DFT results

Mn3(SeO3)4 in P-1, scheme: MBD-FI, parts: layers / HSE06 without dispersion (on r2SCAN+U+rVV10's structures) / E_exf (HSE06, no dispersion) 1.8 meV/Å²
Ti3O3N2 in C2/c / HSE06 / net spin moment 0.00 Bohr magnetons per atom
B-type scandium(III) oxide in C2/m / HSE06 / E_f -3.66 eV per atom [experiment: Sc2O3 (Ia-3): formation enthalpy -1908 kJ/mol]
SrNi7Si3 in P4/nmm / r²SCAN / theoretical E_gap 0.00 eV
Y4Ga2O9 in P2_1/c, (101) surface plane / r²SCAN / surface energy σ 0.95 J/m^2
TiW3 in Immm / r²SCAN / elongation of the crystal's equilibrium form 1 / Wulff shape flatness 1.02 / weighted surface energy of the Wulff shape 3.21 J/m^2 / formation energy of a 5 nm nanoparticle 0.342 eV per atom / equilibrium morphology sphericity 0.95
RhB in P63/mmc, (11-23) surface / r2SCAN+rVV10 / surface energy σ 2.51 J/m^2
Bi4RuNb11O36 in P-1 / r²SCAN / K0 103 GPa
TiNbSnB3 in P-6m2 / r²SCAN / K0 171 GPa
Sc2CuAl in Fm-3m / r2SCAN+rVV10 / E_f -0.34 eV per atom
NaHf3N4 in R-3m / PBEsol / K0 163 GPa
Ge3SbAs2 in C2/m / r2SCAN+rVV10 / mean atomic volume 25.1 A^3/atom
Mg2Pt2Sc2O9 in P-3c1 / HSE06 / theoretical E_gap 3.87 eV
Hf2ZrC3 in Immm / RPBE / RPBE adsorption energy of N -0.01 eV
La9Ni38 in R-3m / r²SCAN (remark: the magnetic order is undecided) / net spin moment 0.24 Bohr magnetons per atom
CuCdGaS3 in Cm / DD-r2SCANH with spin-orbit coupling / DD-r2SCANH minimum direct gap minus fundamental gap 0.00 eV
Mn13V2O30 in R-3, scheme: MBD-FI, parts: layers / HSE06+MBD-FI (on r2SCAN+U+rVV10's structures) / HSE06+MBD-FI exfoliation energy 8.5 meV/Å²
FeOCl-type TiOCl in Pmmn / HSE06 / mean atomic volume 19.3 A^3/atom [experiment: volume 17.06 Å³/atom (diffraction)]
MgTiO3 (magnesium metatitanate) in P2_1/c, (012) surface plane / r²SCAN / surface energy σ 1.14 J/m^2
LaSc7In8F48 in R-3 / PBEsol / net spin moment 0.00 Bohr magnetons per atom
Al8SnO14 in C2/m / r²SCAN / mass density 4.04 g/cm^3 / energy above the lowest-energy combination of other phases 96 meV/atom / E_coh per atom 6.15 eV per atom
Ta13Sn2C12 in P-3m1 / r²SCAN / E_f -0.61 eV per atom
CaFe3Ga2 in P6/mmm / r²SCAN / mass density 6.08 g/cm^3 / energy above the lowest-energy combination of other phases 199 meV/atom / E_coh per atom 3.73 eV per atom / DOS(EF) 0.51 per eV per atom
Li2BiSbSe4 in R-3m / HSE06 with spin-orbit coupling / offset of the lowest direct bandgap above the fundamental bandgap (HSE06 hybrid functional with spin–orbit interaction) 0.00 eV / HSE06 band gap reduction due to spin-orbit coupling 0.48 eV